Simulation summary

Crystal, Space group, Method, Remark, Result, expt.
Ta2Rh3Zn, P-3m1, DFT (r2SCAN), -, calculated band gap E_g 0.00 eV, -
monoclinic C10H16MnO9S, P21, r2SCAN+rVV10, -, conduction-band density-of-states effective mass 5.7 m_0; conduction band effective density of states N_c at 300 K 3.4e+20 per cm³; splitting between the lowest CB and the next like-spin CB 0.00 eV; effective hole mass for density of states calculations 17 m_0; effective valence band density of states (300 K) 1.8e+21 per cm³; spacing between the uppermost valence band and the next one of like spin 0.13 eV, -
cubic Mn2TiSb, Fm-3m, DFT (r2SCAN), "metallic, and in good metals electrons carry most of the heat", "Pugh's ratio B/G 3.29; longitudinal wave speed c_L 4.41 km/s; shear wave velocity 2.05 km/s; Debye-averaged speed of sound 2.31 km/s; Debye temperature 273 K; κ_L,min 0.74 W/mK", -
monoclinic CaMoO3, P21/c, r2SCAN+U, -, effective mass of electrons at an angle of 16° to the crystallographic a axis 1.9 m_0; electron effective mass at 16° from the normal to the ab plane 2.6 m_0; electron m* (∥ b) 3.0 m_0, -
cubic Mn6Ni16P7, Fm-3m, DFT (r2SCAN), -, V_zz at the Mn nucleus 2.74 ×10²¹ V/m²; Mn quadrupolar asymmetry parameter η_Q 0.00; magnitude of C_Q(Mn) 21.9 MHz; max. NQR freq. (Mn) 6.57 MHz, -
C24H14F12N4O8Rh2, P-1, r2SCAN+rVV10, -, volume 11.4 Å^3/atom, -
Ba2MnIr3O12, R-3m, DFT (r2SCAN), -, shortest Mn–O bond length 1.85 angstrom; shortest Ir–O bond length 1.89 angstrom; shortest Ba–O bond length 2.83 angstrom, -
CaO2, Cmcm, DFT (r2SCAN), -, density ρ 2.85 g/cm³, CaO2 (I4/mmm): density 3.23 g/cm³
tetragonal TaFe2Ru, P4mm, DFT (r2SCAN), -, Ta spin moment magnitude (with SOC) 0.28 μB; Ru spin moment magnitude (with SOC) 0.40 μB; net spin magnetic moment including spin–orbit interaction 4.96 μB per formula unit, -
TbPt4In, F-43m, DFT (r2SCAN), -, shortest Pt–Pt distance 2.67 angstrom; shortest Pt–In bond length 3.15 angstrom; shortest Tb–Pt bond length 3.15 angstrom, -
ScPtP, P-62m, DFT (r2SCAN), -, wavelength of the dip in reflectivity 560 nm; reflectance R(λ_dip) 46 %, -
cubic AuIr2Te4, Fd-3m, r2SCAN+rVV10, -, reflectance at 450 nm 43 %; reflectance at 550 nm 38 %; reflectance at 633 nm 46 %; reflectance at 650 nm 45 %, -
triclinic BaTmCo4O7, P1, r2SCAN+U, -, volume 13.4 Å^3/atom, -
monoclinic SiO2, C2/m, hybrid DFT (HSE06), -, calculated smallest direct gap 7.59 eV; calculated band gap with SOC 7.53 eV, "SiO2 (P42/mnm): optical gap 8.75 eV (single crystal, 290 K, optical absorption threshold); SiO2 (amorphous, fused silica): band gap 9.0 eV (298 K)"
Hg2Br3F, C2/m, r2SCAN+rVV10, -, formation energy -0.79 eV/atom, -
hexagonal Ca6RhAg2, P-62m, DFT (r2SCAN), -, shear modulus 16.1 GPa; modulus of elasticity in tension 41.9 GPa; Poisson's coefficient ν 0.30; density ρ 3.63 g/cm³; B 34.8 GPa; elastic anisotropy index Aᵁ 0.57, -
CrMnGaC, R3m, DFT (r2SCAN), -, shortest Cr–C bond length 1.95 angstrom; shortest Mn–C bond length 2.01 angstrom; shortest Cr–Ga bond length 2.65 angstrom, -
orthorhombic FeRh4Zn3, Pmmm, DFT (r2SCAN), -, bulk modulus 199 GPa, -
Mg9ZnIn2, P4/mmm, DFT (r2SCAN), -, average QTAIM atomic volume of Mg 11.8 Å³; average QTAIM atomic volume of Zn 41.7 Å³; average QTAIM atomic volume of In 54.5 Å³, -
rhombohedral Mg4CuAg2, R-3m, DFT (r2SCAN), -, ε_2^inter(0.5 eV) 69; ε_2^inter(0.75 eV) 72; ε_2^inter(1 eV) 51; ε_2^inter(1.25 eV) 25; ε_2^inter(1.5 eV) 13; ε_2^inter(2 eV) 10, -
hexagonal NdZnSn, P63/mmc, DFT (r2SCAN), "metallic, and in good metals electrons carry most of the heat", "Pugh's ratio B/G 1.42; longitudinal wave speed c_L 4.23 km/s; shear wave velocity 2.55 km/s; Debye-averaged speed of sound 2.82 km/s; Debye temperature 288 K; κ_L,min 0.61 W/mK", -
orthorhombic Zr2TaC3, Pnma, DFT (r2SCAN), -, ratio of absorption cross-section to particle volume for a small sphere suspended in water at wavelengths of 400 to 700 nm 11 μm²/μm³; ratio of absorption cross-section to particle volume for a small sphere suspended in water at wavelengths of 700 to 1350 nm 14 μm²/μm³, -
sainfeldite (Ca5(HAsO4)2(AsO4)2·4H2O), -, DFT (r2SCAN), -, shortest H–O bond length 0.97 angstrom; shortest As–O bond length 1.67 angstrom; shortest Ca–O bond length 2.30 angstrom, -
orthorhombic Mg14AlSi, Amm2, DFT (r2SCAN), -, spectral extent of optical hyperbolicity 0.00 eV; average interband contribution to Im(ε) in the 800–2500 nm range 90, -
Yb2WO6, P2/c, DFT (r2SCAN), -, elastic stiffness constant C46 -2.1 GPa, -
tetragonal VFe4, I4/m, DFT (r2SCAN), -, average QTAIM atomic volume of V 10.3 Å³; average QTAIM atomic volume of Fe 12.4 Å³, -
Ca3Al2N4, P212121, DFT (r2SCAN), -, conduction-band density-of-states effective mass 0.39 m_0; conduction band effective density of states N_c at 300 K 6.1e+18 per cm³; energy separation to the next conduction band 0.38 eV; hole mass 12 m_0; effective hole mass for density of states calculations 13 m_0; effective valence band density of states (300 K) 1.2e+21 per cm³, -
monoclinic Sr4Pd2Bi5, P2/m, r2SCAN+rVV10, -, average Sr Bader charge 1.39 e; average Pd Bader charge -0.92 e; average Bi Bader charge -0.75 e, -
Rb2MgZnF6, P4/mmm, DFT (r2SCAN), -, "number of electrons in occupied 4p states per Rb atom 6.0; rubidium 4p band centre (filled states only, valence band top at zero) -7.19 eV; number of electrons in occupied 3d states per Zn atom 10; zinc 3d band centre (filled states only, valence band top at zero) -2.96 eV; number of electrons in occupied 2p states per F atom 5.8; fluorine 2p band centre (filled states only, valence band top at zero) -1.97 eV", -
TaAuZn, P4/nmm, DFT (r2SCAN), -, N(E_F) with SOC 0.36 per eV per atom, -
Ba2ScRuO6, Fm-3m, DFT (r2SCAN), -, net spin moment 0.00 Bohr magnetons per atom, -
tetragonal PuCuAsO, P4/nmm, DFT (r2SCAN), -, volume 16.0 Å^3/atom, -